VASP (PBE) gives the Mg–As center in Al₂Ga₃₄N₃₆ a defect energy level relative to the valence band maximum of 0.8513 eV, a T_peak (DLTS) of 459 K, a luminescence photon energy of 2.33 eV and a radiative electron trapping coefficient of 0.765 10⁻¹³ cm³/s.

r²SCAN gives antifluorite Na₂O a calculated density of 2.48 g/cm^3, a formation energy ΔE_cp relative to the most competing phases of -383 meV/atom and a crystal binding energy relative to isolated atoms of 3.02 eV per atom. Measurements on it find a density of 2.395 g/cm³ and a cohesive energy of 3.03 eV per atom (heats of formation).

r²SCAN gives the (010) face of ZnBe₂O₃ (Cc) a surface energy of 1.34 J/m^2.

GGA-PBE gives the (0001) face of Y₂Hf₄W₉Re₃ (P3̄m1) a vacuum work function of 2.66 eV.

GGA-PBE gives HO–Si(O)–O–Si–H dimers at +0.5% strain a sum of the strain and steric energies of 0.45 eV per dimer and an ionisation energy of 5.36 eV.

r2SCAN+rVV10 gives the (0001) surface of SrZrTeO6 (P312) an ionization potential of 5.23 eV.

r²SCAN gives Nb₃Mo₂Si₃ (P6₃/mcm) a volume per atom of 15.4 A^3/atom.

HSE gives KTaN₂ (P4/nmm) a computed bandgap energy of 1.04 eV. Experiment gives KTaN2 (Pbca) a band gap of 2.5 eV (powder, diffuse reflectance).

VASP (mBJ) gives a cubic (3C) BP layer with a thickness of 14 µm and a doping density of 2 × 10¹⁵ cm⁻³ a V_BR of 763 V, a critical field E_c of 0.815 MV/cm, an E(α_n = 10⁴ cm⁻¹) of 1.00 MV/cm and an electron drift velocity at breakdown of 1.27 10⁷ cm/s.

r2SCAN+rVV10 gives TiPtIn (F4̄3m) a calculated density of 9.95 g/cm^3, a formation energy ΔE_cp relative to the most competing phases of 94 meV/atom, a crystal binding energy relative to isolated atoms of 5.21 eV per atom and a DOS at the Fermi level of 1.09 per eV per atom.

r2SCAN+rVV10 gives LaHCl (R3̄m) an exfoliation energy (E_exf) of 12.6 meV Å⁻².

DD-r2SCANH with spin-orbit coupling predicts that LuYO₂Br₂ (Pmma) has a computed bandgap energy of 6.71 eV.

r²SCAN gives the (110) face of YCuSb (F4̄3m) a vacuum work function of 3.93 eV.

HSE06+D3 gives InAlI₄ (I4̄2m) a magnetic moment per atom of 0.00 μB/atom.

r2SCAN+rVV10 gives Zn₂Ga₂S₅ (P4̄) a volume per atom of 20.5 A^3/atom.

VASP (PBEsol) gives GaSe doped to 10^17.5 cm⁻³ with beryllium and grown at 700 °C with the anion chemical potential a fraction 1 of the way from the anion-poor to the anion-rich limit a log₁₀(p/cm⁻³) of 17.16, an acceptor depth of 0.115 eV, a log10 of the compensating charge concentration in cm⁻³ of 15.63 and a supersaturation of the dopant of -0.0292 eV.